First-principles data

K3Mn2NiF9 in P63/mmc / r²SCAN / magnetic moment 0.00 μB per atom
NiAs-type CrTe in P63/mmc, +1.5% shear strain between [11-20] and [0001] / LDA / magnetic moment 1.67 μB per atom; vs experimental value: unstrained CrTe (NiAs type, P63/mmc): saturation moment per atom = 1.23 μB
MnFeCo in I4mm, uniaxial [100] strain of +2%, laterally clamped / PBE / magnetic moment 2.12 μB per atom
FeRuP in Amm2, on the lattice of FeCoP / PBE / magnetic moment 0.42 μB per atom
Cu2SiO4 in I41/amd / LDA / magnetic moment 0.00 μB per atom
Ta2CrN3 in Immm / r2SCAN+rVV10 / magnetic moment 0.49 μB per atom
FeNi in P4/mmm, in the FePt lattice / WC / magnetic moment 1.74 μB per atom; vs experimental value: unstrained Fe0.5Ni0.5 (alloy, Fm-3m): saturation moment per atom = 1.69 μB (experimental value quoted from Swartzendruber et al.)
KFeSe2 in C2/c / r²SCAN (remark: not the ground state) / magnetic moment 0.75 μB per atom
K3Cr2F9 in P63/mmc / r²SCAN / magnetic moment 0.00 μB per atom
Ba2MnSO6 in Fm-3m / PBE+U / magnetic moment 0.00 μB per atom
WTi2VO8 in Pmmm / SCAN / magnetic moment 0.19 μB per atom
LaCrGe3 in P63/mmc, +1.5% (11-20) biaxial strain / PBE / magnetic moment 0.27 μB per atom; vs experimental value: unstrained LaCrGe3 (hexagonal, P63/mmc): saturation moment per atom = 0.24 μB (magnetization)
KFeRuF6 in Imma / PBE+U / magnetic moment 0.56 μB per atom
Li2FeO3 in Cmc21, +2% biaxial (100) strain at constant perpendicular cell length / LDA+U / magnetic moment 0.00 μB per atom
NbCrN2 in P4/mmm, -3% uniaxial deformation along [100] / LDA / magnetic moment 0.55 μB per atom
Li2NiW2O8 in P-1 / HSE06 / magnetic moment 0.15 μB per atom
NbV2MoS6 in R3, +1% (0001) biaxial strain / PBEsol / magnetic moment 0.07 μB per atom
K3MgFe2F9 in Cmmm / PBE+U / magnetic moment 0.00 μB per atom
CoNiIn in P3m1, +3% biaxial strain in the (0001) plane, other dimensions held / LDA / magnetic moment 0.40 μB per atom
Co2Au3In3 in P3m1, uniaxial [0001] strain of +3%, laterally clamped / LDA / magnetic moment 0.32 μB per atom
Fe4AsP in P4mm, +1.2% (001) biaxial strain / PBEsol / magnetic moment 0.00 μB per atom
Mn3S2Se in I-4m2, AFM stacking of FM (100) layers / revPBE / magnetic moment 0.00 μB per atom
FeCoPtNi in Pmmm, +2% uniaxial strain along [010] / PBE / magnetic moment 1.39 μB per atom; vs experimental value: unstrained FeCoPtNi (alloy, Fm-3m): saturation moment per atom = 1.452 μB (50 K, isothermal magnetization)
CsCoAlF6 in Imma / PBE+U / magnetic moment 0.33 μB per atom
BaCo2As2 in I4/mmm / PBEsol / magnetic moment 0.16 μB per atom
RuIr2Co3 in P3m1 / LAK / magnetic moment 1.01 μB per atom
B20 manganese silicide / LAK / magnetic moment 1.03 μB per atom; vs experimental value: saturation moment per atom = 0.2 μB (B20, spontaneous moment per Mn; helimagnetic in zero field)
PVO4 in Cmmm / PBEsol / magnetic moment 0.00 μB per atom
Mn3AlC in Pm-3m, -1.6% uniaxial deformation along [110] / PBEsol / magnetic moment 0.79 μB per atom; vs experimental value: unstrained Mn3AlC (cubic perovskite, Pm-3m): saturation moment per atom = 0.75 μB
HfReS2Se2 in P-6m2, in the MoReS2Se2 lattice / PBE / magnetic moment 0.04 μB per atom
MnFe2Co9 in P4/mmm / PBEsol / magnetic moment 1.77 μB per atom
perovskite-type Mn4C in Pm-3m, -3% biaxial strain in the (111) plane / PBE (remark: doubtful) / magnetic moment 0.03 μB per atom